Computed values

At the PBE level, the (111) surface of cubic Cd3Pd (space group Pm-3m) (film thickness 9.6 Å) (remark: doubtful) shows a density of states within about 0.2 eV of the Fermi energy of 0.507 states/eV per atom.
At the PBE+rVV10L level, the (11-20) surface of WC-type MoN (film thickness 10.1 Å) (remark: doubtful: it includes the strain energy of another functional's geometry) shows an E_surf of 2.30 J m-2.
According to PBEsol, the (100) surface of umangite (Cu3Se2) (film thickness 6.2 Å) has a density of states within about 0.2 eV of the Fermi energy of 0.718 states/eV per atom.
According to MACE-MPA-0 (machine-learned potential), Mo substituting for Ti in HfZr2TiSi4 (space group Pm) (1 in 4) has an energy of substitution of 1.15 eV.
According to HSE06@PBE, Na3BiO4 (space group Cmmm) (under -0.8% of biaxial strain in the (001) plane (on the ordered crystal's own axes)) (remark: doubtful) has a calculated largest eigenvalue gap in the neighborhood of the Fermi level of 2.331 eV. In the lab, unstrained Na3BiO4 (monoclinic, P2/c) shows a band gap of 2.61 eV (powder).
According to SevenNet-l3i5 (machine-learned potential), monoclinic Ge3Si5 (space group Cm) has a ΔEf of 0.00 eV/atom.
According to PBE, the (10-10) surface of LiMg2 (space group P-3m1) (8.2 Å film) has an electron work function of 2.97 eV.
According to rev-vdW-DF2, a free-standing 2D crystal of trigonal SnPbSe3 (space group P3m1) (1-layer) (remark: doubtful) has an electron work function of 5.95 eV.
At the MEAM (force field) level, the (10-11) surface of rhombohedral CuPt (space group R-3m) (film thickness 9.2 Å) shows an E_surf of 1.68 J m-2.
At the LDA level, orthorhombic ZrHfCo4Si2Ge2 (space group Amm2) shows an atomic volume of 13.3 Å^3/atom.
According to PET-OMAD-S+D3(BJ) (machine-learned potential), tetragonal Ga2AlBP4 (space group P-42m) has a G_Hill of 51.21 GPa, a Young's modulus (Voigt–Reuss–Hill average) of 131.4 GPa and an alloy formation enthalpy from the P-43m parent compounds AlGa3P4 and AlB3P4 of 45.35 meV/atom.
At the PW91 level, the (001) surface of In (space group I4/mmm) (9.1 Å film) (remark: doubtful) shows a density of states within about 0.2 eV of the Fermi energy of 0.584 states/eV per atom.